At the HISS level, the (11-20) surface of NbAu2 (space group P6/mmm) (11.6 Å film) shows a calculated band gap of 0.00 eV. At the PET-MAD-S 1.6 (machine-learned potential) level, Ga substituting for Al in HfTi3Al2 (space group P-3m1) (1 in 12) shows a substitution energy of -0.24 eV. At the BEEF-vdW level, Nb substituting for V in L10 VIr (space group P4/mmm) (1 in 16) shows a density of states within about 0.4 eV of the Fermi level of 1.101 states/eV per atom. At the DFT-LDA level, phosphorus at the tellurium position in Sc6IrTe2 (space group P31m, #157) (1 in 12) (remark: doubtful: it includes the strain energy of another functional's geometry) shows a substitution energy of -0.35 eV. According to r²SCAN+D3(BJ)-ATM, Fr2MoOCl5 (space group I4mm, #107) has a hole mass (harmonic mean over directions) of 3.696 m_e and a largest spin moment on one atom of 0.466 μB. At the HSE06 hybrid DFT level, a (111)-oriented surface of manganese diantimonide (space group Pa-3, #205) (7.5 Å film) shows a calculated band gap of 0.00 eV. According to r2SCAN meta-GGA, Co substituting for Rh in Y3IrRhPtZn3 (space group P3) (1 in 6) has a density of states within about 0.4 eV of the Fermi level of 0.530 states/eV per atom. According to CAM-B3LYP, Zn2SiO4 (space group I-42d) has a calculated widest gap near the Fermi level of 7.965 eV and a calculated gap between filled and empty levels of 7.965 eV. Experiment gives Zn2SiO4 (willemite, R-3) a band gap of 5.4 eV. At the r2SCAN meta-GGA level, a (10-11)-oriented surface of W4Ni9 (space group R-3m, #166) (3.9 Å film) shows a surface energy of 2.74 J/m2. According to DFT (PBEsol), Fe2Ni3Cu (space group P4/mmm, #123) has a magnetic moment of 1.10 μB/atom. According to SCAN, In substituting for Si in Li4Ca2MgSi2N6 (space group C2/m) (1 in 4) has a net spin moment of the cell of 1 μB and a largest spin moment on one atom of 0.187 μB. According to PET-OMAD-S+D3(BJ) (machine-learned potential), Cs2GeBr6 (space group Fm-3m, #225) (remark: without LO-TO splitting) has a highest zone-center phonon of 220 cm-1. At the r2SCAN meta-GGA level, La2Ni3PtSi4 (space group P-4m2) shows a volume of 16.5 Å³/atom. At the DFT (PBEsol) level, lead at the indium position in InFeF3 (space group Pm-3m, #221) (1 in 8) shows a density of states within about 0.4 eV of the Fermi level of 0.708 states/eV per atom, a spin polarisation near the Fermi level of -98.71 %, a net spin moment of the cell of 31 μB and a largest spin moment on one atom of 3.445 μB. At the HSE06 hybrid DFT level, C substituting for P (site 1 of 3) in Ta5NbAs3P3 (space group P3m1) (1 in 9) shows a substitution energy of 2.48 eV. At the HSE06 hybrid DFT level, selenium at the sulfur position (site 3 of 3) in TeS (space group P1, #1) (1 in 12) shows a calculated widest gap near the Fermi level of 1.177 eV and a calculated gap between filled and empty levels of 1.177 eV. At the BEEF-vdW level, Hf4CuZn (space group P4/mmm, #123) shows a density of states within about 0.4 eV of the Fermi level of 0.699 states/eV per atom. According to r²SCAN+SOC, Pb4Cd2TeSe5 (space group C2, #5) (remark: doubtful: it includes the strain energy of another functional's geometry) has an energy of mixing from Pb2CdSe3 and Pb2CdTe3 in the Immm structure of 7.268 meV/atom. At the PBEsol+DMFT level, the (100) surface of Fe8Co (space group I4/mmm) (8.4 Å film) shows a calculated band gap of 0.00 eV. According to r2SCAN meta-GGA, a neutral Sr-on-Au antisite in Sr2Au (space group I4/mcm) (24-atom cell) has a mean outward shift of the defect site's first shell of neighbours of 0.134 Å and a largest shift of a host atom of 0.391 Å. At the r2SCAN meta-GGA level, a (100)-oriented surface of CaRuCoSi2 (space group I-4m2, #119) (6.0 Å film) shows a mean distance to the nearest neighbour of 2.440 Å, a distance between the film's outermost nuclei of 4.188 Å and a shortest distance between two atoms of 2.241 Å. At the DFT (PBEsol) level, selenium at the copper position in SrCu2O2 (space group Fddd, #70) (1 in 12) shows a calculated widest gap near the Fermi level of 1.440 eV and a calculated gap between filled and empty levels of 0.000 eV. In the lab, undoped SrCu2O2 (I41/amd) shows a band gap of 3.3 eV. At the r²SCAN+D3(BJ) level, Hf3TiS4Se4 (space group Pm) shows a hole mass (harmonic mean over directions) of 0.663 m_e. At the N12 level, lead at the gallium position (site 2 of 2) in Sc9Ga3O2 (space group P-3m1, #164) (1 in 6) (remark: doubtful: it includes the strain energy of another functional's geometry) shows a substitution energy of 0.72 eV. According to r2SCAN meta-GGA, Sc2Rh4ZnSn (space group R-3m) has a density of states within about 0.2 eV of the Fermi level of 0.176 states/eV per atom. At the PET-OMat-S (machine-learned potential) level, FeCo4Ni (space group P3m1, #156) shows a volume of 10.8 Å³/atom. At the optPBE-vdW level, magnesium at the scandium position (site 2 of 2) in Sc2PbZrO6 (space group R3, #146) (1 in 8) (remark: doubtful) shows a net spin moment of the cell of 0.454 μB and a largest spin moment on one atom of 0.026 μB. According to DFT (PBEsol), the (010) surface of Hf3Ni2Zn9 (space group Immm) (9.1 Å film) has a surface energy of 1.63 J/m2. At the DFT-LDA level, germanium at the silicon position in Ag2ZnSiS4 (space group Pmn21, #31) (1 in 4) (remark: doubtful: it includes the strain energy of another functional's geometry) shows a substitution energy of 0.97 eV. At the HISS level, a (110)-oriented surface of Rh4Al (space group I4/m, #87) (8.4 Å film) shows a density of states within about 0.2 eV of the Fermi level of 0.528 states/eV per atom. According to LDA (VWN), full-Heusler MnRu2Sb has a density of states within about 0.4 eV of the Fermi level of 0.589 states/eV per atom, a spin polarisation near the Fermi level of 87.12 % and a largest spin moment on one atom of 3.432 μB. In the lab, it shows an ordered moment of 4.4 μB (for Mn, neutron diffraction). At the PBEsol+D3(BJ) level, AgSCO3F3 (space group R-3, #148) shows a hole mass (harmonic mean over directions) of 2.434 m_e.